Calculated properties

1. sodium iron oxide NaFeO₂ (P4₁2₁2): HSE06 mean atomic volume 14.0 Å³/atom; vs expt.: NaFeO2 (Pna21): volume 13.60 Å³/atom (diffraction)